| Compound | Space group | Case | Method | Remark | Result | lab value |
|---|---|---|---|---|---|---|
| cubic cobalt monogermanide | - | shear strain of +1.8% between the [001] and [110] directions | LDA | - | energy relative to the unstrained cell 1.175 meV/atom; shear stress 1.790 GPa | - |
| Mg₂BaSb₂ | No. 164 | - | HSE06@PBE | - | theoretical smallest direct gap 2.064 eV | - |
| PtSnS₂Se₂ | No. 10 | - | PBE+D3(BJ) | - | energy of formation -0.45 eV/atom | - |
| W₃NbTe₈ | No. 6 | - | r²SCAN | doubtful: it includes the strain energy of another functional's geometry | energy of formation -0.20 eV/atom | - |
| WZrSe₅ | No. 107 | - | PET-OMat-S (machine-learned potential) | - | energy of formation -0.26 eV/atom | - |
| BST 50/50 | No. 123 | - | SCAN | - | theoretical smallest direct gap 2.389 eV | BaSrTi2O6 (alloy, Pm-3m): smallest direct gap = 3.96 eV (film, optical transmittance) |
| PtCo₂Fe₃ | No. 10 | - | PBE | - | shortest distance from Pt to its first shell of neighbours 2.589 Å; longest distance from Pt to its first shell of neighbours 2.689 Å | - |
| Pb₃Zn | No. 139 | - | PBE | - | density 9.931 g/cm³; mean distance to the nearest neighbour 3.417 Å; lattice constant a 4.832 Å; lattice constant c 9.841 Å; shortest distance from Pb to another atom 3.417 Å | - |
| Ba2AlNbO6 | Fm-3m | - | HSE06@PBE | - | theoretical smallest direct gap 4.871 eV | - |
| Fe6GaAs | P-6m2 | no spin | LDA | doubtful: it includes the strain energy of another functional's geometry | energy relative to the ferromagnetic start 30.64 meV per Fe atom | - |
| V₄TiHfH₈ | No. 82 | under an applied pressure of 16 GPa | PBE | - | volume 7.3 Å³/atom | - |
| ordered CoGe₀.₅Si₀.₅ | No. 11 | - | PBE | - | density of states within about 0.2 eV of the Fermi level 0.560 states/eV per atom; spin polarisation near the Fermi level -26.36 %; largest spin moment on one atom 0.385 μB | - |
| α-MnS | Fm-3m | - | r²SCAN | not the ground state | net moment 2.49 μB/atom | - |
| TlNdTe2 | R-3m | on the lattice of CsNdTe2 | WC | - | net moment 0.75 μB/atom | - |
| CaSrPI | No. 123 | - | WC | - | energy of formation -1.36 eV/atom | - |
| TaSi₃C₄ | No. 8 | - | PBEsol | - | volume 10.7 Å³/atom | - |
| Sn₃TiO₈ | No. 71 | uniaxial [100] strain of -4.5%, laterally clamped | PET-MAD-S 1.6 (machine-learned potential) | - | energy relative to the unstrained cell 34.99 meV/atom; uniaxial stress, positive in tension -22.28 GPa | - |
| ZnScInO₄ | No. 160 | +0.8% biaxial strain parallel to (112̄0) | PBEsol | - | lattice constant a 3.414 Å; lattice constant c 26.64 Å; density 5.399 g/cm³; mean distance to the nearest neighbour 2.034 Å; shortest distance from O to its first shell of neighbours 1.962 Å; longest distance from O to its first shell of neighbours 2.252 Å | - |
| ZnNa₂Ge | No. 63 | shear strain of +1.2% between the [010] and [100] directions | WC | doubtful | density of states within about 0.2 eV of the Fermi level 0.087 states/eV per atom | - |
| rocksalt cadmium monosulfide | - | - | LDA | doubtful | shear modulus (Hill average) 38.84 GPa; Young's modulus (Hill average) 102.2 GPa; Poisson's ratio (Hill average) 0.316; longitudinal speed of sound in a polycrystal 4.800 km/s; transverse speed of sound in a polycrystal 2.490 km/s; elastic Debye temperature 310.1 K | CdS (P63mc): Young's modulus = 45 GPa; CdS (hexagonal, P63mc): shear modulus = 15 GPa (293 K, polycrystal average from single-crystal data), Poisson's ratio = 0.38 (polycrystal, 293 K), Debye temperature = 215 K; CdS (hexagonal, class 6mm, P63mc): transverse speed of sound = 1800 m/s (piezoelectrically stiffened shear mode v4D); CdS (wurtzite, P63mc): longitudinal speed of sound = 4.24 km/s |
| MoSeTe | No. 160 | -1% biaxial strain parallel to (0001) | GW (G0W0 from PBE) | - | theoretical band gap 0.85 eV | - |
| Ti₂ZrPb₃O₉ | No. 99 | - | PBE | - | lowest optical phonon at the zone centre (negative if imaginary) 28.34 cm⁻¹ | - |
| PtNiF₆ | No. 148 | +0.75% biaxial strain parallel to (0001) | LDA | - | volume 11.1 Å³/atom | unstrained PtNiF6 (R-3): volume = 12.00 Å³/atom (diffraction) |
| PdHf₂ | No. 139 | - | PET-MAD-S 1.6 (machine-learned potential) | - | volume 19.3 Å³/atom | volume = 19.48 Å³/atom (diffraction) |
| ordered WGe₀.₈Si₁.₂ | No. 8 | -1% biaxial strain parallel to (001) | PBEsol | - | lattice constant a 12.45 Å; lattice constant b 3.213 Å; lattice constant c 10.31 Å; density 11.10 g/cm³; mean distance to the nearest neighbour 2.597 Å; shortest distance from Ge to its first shell of neighbours 2.594 Å | - |
| ordered Sn₀.₁Si₀.₄Ge₀.₅ | No. 8 | - | SevenNet-l3i5 (machine-learned potential) | without LO-TO splitting | top optical phonon 344 cm-1 | - |
| Zn₂CdS₂Se | No. 156 | -1.2% biaxial strain parallel to (0001) | PBEsol | - | theoretical smallest direct gap 0.586 eV | - |
| Al₄NiAg₂Ir | No. 25 | - | SevenNet-l3i5 (machine-learned potential) | - | energy of formation -0.49 eV/atom | - |
| ordered Zr₀.₅Hf₀.₅Si₂ | No. 12 | - | SevenNet-0 (machine-learned potential) | - | energy of formation -0.62 eV/atom | - |
| Nb₅ZrN₆ | No. 65 | - | PET-MAD-S 1.6 (machine-learned potential) | - | volume 11.1 Å³/atom | - |
| α-quartz silicon(IV) oxide | - | +1% biaxial strain parallel to (0001) | PBEsol | - | strain normal to the (0001) plane -0.140 % | - |
| NbVAg₂O₆ | No. 146 | - | optB88-vdW | - | theoretical smallest direct gap 1.670 eV | - |